First-principles data

| compound | space group | system | functional | remark | result | lab value |
|---|---|---|---|---|---|---|
| 3R-AlCuO₂ | - | gap: HSE06, wavelength: 589, thickness: 500 | an independent-particle absorption spectrum (r2SCAN, shifted to HSE06's gap) | - | calculated optical absorption edge minus bandgap 0.49 eV; polarization anisotropy of the absorption onset 0.06 eV; α(589 nm) 0.00 per μm; theoretical maximum solar cell efficiency for a film 500 nm thick 0.0 %; refractive index at a wavelength of 589 nm 2.24; birefringence at 589 nm 0.367 | - |
| TbNa₃Cl₆ | P2₁/c, No. 14 | - | r2SCAN+rVV10 | - | enthalpy of formation -2.37 eV per atom | - |
| MgBiLiCl₆ | R3, No. 146 | - | r2SCAN+rVV10 | - | volume 24.2 Å3/atom | - |
| CsSbO3 | R-3 | (0001) surface | HSE06, with the vacuum from r2SCAN+rVV10 | - | ionisation energy calculated with HSE06 4.58 eV; electron affinity (EA) from the HSE06 hybrid functional 0.19 eV | - |
| LaLiSiS₄ | Ama2, No. 40 | - | r2SCAN+rVV10 | - | enthalpy of formation -1.65 eV per atom | - |
| SnCs₂O₂ | P1̄, No. 2 | - | r2SCAN+rVV10 | - | volume 27.3 Å3/atom | - |
| NiLiN | Pmma, No. 51 | - | r2SCAN+rVV10 | - | magnetic moment 0.00 μB/atom | - |
| VV⁰ (cap Ge, back Sn) in 3C-SiC at strain ε = (+0.5, +0.5, +0.5)% | - | - | PBE spin-spin tensor | - | spin-Hamiltonian parameter D 1427 MHz | - |
| Al₄ThC₄ | I4/m, No. 87 | - | HSE06 | - | calculated E_g^dir 0.84 eV | - |
| NH4K3I4 | I-43m | - | r2SCAN+rVV10 | - | volume 25.7 Å3/atom | - |
| Pt₃Ge/Rh(111) under +1.5% strain at 250 °C | - | - | Our DFT code (PBE) | - | lowest ΔE for place exchange with the second layer 0.25 eV; M–CO stretching frequency of atop CO 474 1/cm; adsorbate desorption temperature 382 K; CO* coverage 0.23 ML | - |
| Pd₂Zr | C2/m, No. 12 | no spin | r2SCAN | - | crystallographic density D_x 9.72 g cm⁻³; atomization energy per atom 5.35 eV per atom; DOS at E_F 0.456 per eV per atom | - |
| InP:Cd ([Cd] = 1×10¹³ cm⁻³, ε = +0.58%) | - | - | effective-mass theory with HSE06 parameters and dopant level | the next with an even envelope | separation from the next energy level 28.1 meV | - |
| Hg–S in Ga32In4N36 | - | - | HSE06 momentum matrix elements and transition energies | - | C_n,rad 4.17 10⁻¹³ cm³/s | - |
| (010) YO₄N surface | Pcca, No. 54 | - | r2SCAN+rVV10 | - | semilocal EA 5.00 eV; VBM depth below vacuum (semi-local functional) 8.30 eV | - |
| LiTmS2 | R-3m | - | r2SCAN | - | crystallographic density D_x 5.07 g cm⁻³; energy above the lowest-energy combination of other phases -70 meV/atom | - |
| LiCoN | Pmma | - | r2SCAN+rVV10 | - | crystallographic density D_x 4.21 g cm⁻³; energy above the lowest-energy combination of other phases 102 meV/atom; atomization energy per atom 4.00 eV per atom; DOS at E_F 0.11 per eV per atom | - |
| +0%-strained GaN with In in channel plane 2, capped by 7 ML of AlN and then NbC | - | - | Our DFT code (PBE) | planes in order from the GaN | minimum intralayer buckling δ_min of the nitride planes 0.58 angstrom; depth of the two-dimensional electron gas 3.98 angstrom | - |
| SnS, doped with 10^19.43 cm⁻³ Na and 10^19.4 cm⁻³ Pb, grown at 300 °C with anion share 1 | - | - | VASP (PBEsol with hybrid band edges) | - | log10 of the p-type carrier density in 1/cm³ 19.43; base-10 logarithm of the compensating charge per cubic centimeter 12.08; log10 of the solubility limit in cm⁻³ 19.71; supersaturation (μ − μ_sat) -0.0727 eV | - |
| IrB₂ | C2/m, No. 12 | - | r2SCAN+rVV10 | - | volume 9.4 Å3/atom | - |
| Pd₂Y₂Ca | C2/m, No. 12 | - | r2SCAN | - | maximum magnetic moment on an individual atom 0.06 μ_B; saturation magnetic polarisation J_s 0.01 T; magnitude of the spin polarization at the Fermi level 1 %; energy of the lowest non-ferromagnetic order relative to the ferromagnetic state 24 meV per magnetic atom | - |
| InO₂H | Pmn2₁, No. 31 | - | r2SCAN | without LO-TO splitting | top zone-centre optical mode 2665 1/cm | - |
| Ba₂OTe | P4/nmm, No. 129 | - | HSE06 | - | calculated E_g^dir 2.65 eV | optical gap = 2.93 eV (for light polarised perpendicular to c, at an unstated temperature, by optical absorption, on a thin flake of a single crystal) |
| ScTlS₂ | P6₃/mmc, No. 194 | - | HSE06 | - | calculated energy band gap 1.44 eV | band gap = 1.51 eV (optical) |
| VPbO₃Cl | Pnma, No. 62 | - | HSE06 | - | calculated E_g^dir 3.31 eV | band gap = 2.25 eV (powder, diffuse reflectance) |
| CsMoO2(PO4) | Fddd | - | r2SCAN | - | crystallographic density D_x 4.16 g cm⁻³; energy above the lowest-energy combination of other phases -12 meV/atom; atomization energy per atom 5.30 eV per atom | - |
| (011) PdAcP surface | Immm, No. 71 | - | r2SCAN | - | vacuum work function 3.34 eV | - |
| Ru(0001)-supported Pt₃Al with an interlayer of Re (200 °C) | - | - | VASP (RPBE) | - | lowest ΔE for place exchange with the second layer 1.68 eV; M–CO stretching frequency of atop CO 451 1/cm; C–O stretching frequency of atop CO 2068 1/cm; adsorbate desorption temperature 268 K; CO* coverage 0.005 ML | - |
| Re/Ni₁/Co₂/Pt₁/Pd₁ multilayer under −1% strain | - | - | PBEsol | - | elastic strain energy stored in the magnetic film and capping layer 2.01 J/m² | - |
| TaSn₂InO₈ | C2/m, No. 12 | - | r2SCAN | - | electronic dielectric constant 4.37; frequency of the lowest Γ-point optical mode 93 1/cm; wavenumber of the highest vibrational mode at the Brillouin zone center with TO–LO splitting 820 1/cm | - |
| Pt2ZnAl | Fm-3m | - | r2SCAN | - | volume 14.3 Å3/atom | - |
| ZnSe–ZnTe mixed crystal with 11% ZnTe and Li impurities at a density of 10^17.3 cm⁻³ (growth conditions: 800 °C, anion share 0.5) | - | - | VASP (PBEsol with hybrid band edges) | - | acceptor ionization energy E_A 0.0779 eV; log10 of the solubility limit in cm⁻³ 20.40; supersaturation (μ − μ_sat) -0.587 eV | - |